DFT results

Crystal	Space group	Case	measured	Method	Remark	Result
AlIn2N3	P3m1	-1% biaxial strain in the (0001) plane	-	GGA-PBEsol	-	energy difference ΔE with respect to the unstrained lattice 2.779 meV per atom; mean in-plane stress σ_∥ (positive = tensile) -3.105 GPa
MoRe2S5Te	Cm	-	-	r2SCAN+D3(BJ)	-	mean interatomic distance between molybdenum and its 6 nearest neighbouring atoms 2.453 Å; mean interatomic distance between rhenium and its 6 nearest neighbouring atoms 2.448 Å
Fr2SeS2	Cmc21	-	-	r2SCAN+D3(BJ)-ATM+SOC	-	ΔH_f -1.00 eV/atom
Y2RuCo3	R-3m	on the lattice of Sc2RuCo3	-	HSE	-	mean density of states in a window of roughly ±0.2 eV centred on E_F 0.305 states/eV per atom; near-E_F spin polarization -18.47 %; largest on-site spin moment 1.945 μB
B6SbP5	P31m	-	-	r2SCAN+D3(BJ)	doubtful	static ε_r 9.5
Ti3NiPd2Ge3	Amm2	+4.5% uniaxial strain along [100], other dimensions held	-	MACE-MPA-0 (machine-learned potential)	without LO-TO splitting	maximum zone-center phonon frequency (no LO-TO splitting) 234 1/cm
Cs3RbAu2P2	Pm	-	-	r2SCAN+SOC	-	cell volume per atom 34.3 Å³ per atom
FeCr3Mo2	R-3m	at 12 GPa	-	MS-B86bl	-	mean density of states in a window of roughly ±0.2 eV centred on E_F 1.267 states/eV per atom
Sn3Rh4Nb4Sb	P-43m	+1% biaxial strain in the (111) plane	-	r²SCAN	without LO-TO splitting	maximum zone-center phonon frequency (no LO-TO splitting) 219 1/cm
Ga5PAs4	R3m	-	GaP0.2As0.8 (alloy, F-43m): band gap = 1.65 eV (300 K, direct, electroreflectance)	HSE	-	computed minimum direct band gap 1.506 eV
Tl4CdP4S	R3m	at 1 GPa	-	r²SCAN	-	volumetric strain -1.726 %
YLa3O	Pm-3m	-	-	LDA	-	ΔH_f -1.26 eV/atom
CuPt2Ta	I4/mmm	-	-	PET-OMAD-S (machine-learned potential)	-	cell volume per atom 14.6 Å³ per atom
ordered CdSe0.6Te0.4	R3m	-	CdSe0.6Te0.4 (hexagonal, P63mc): band gap = 1.55 eV (film, optical absorption)	GGA-PBEsol	doubtful: the gap is so narrow that the bands may be crossed or inverted	computed minimum direct band gap 0.094 eV
Sc4SiSe3	I4/mmm	+1% uniaxial strain along [100]	-	r²SCAN	-	lowest zone-centre optic mode frequency (negative when imaginary) 100.3 1/cm
YNa3P2O8	C2/m	-	-	HSE06+BSE	-	binding energy E_b of the lowest-energy direct exciton 0.919 eV; refractive index at 589 nm including excitonic effects 1.687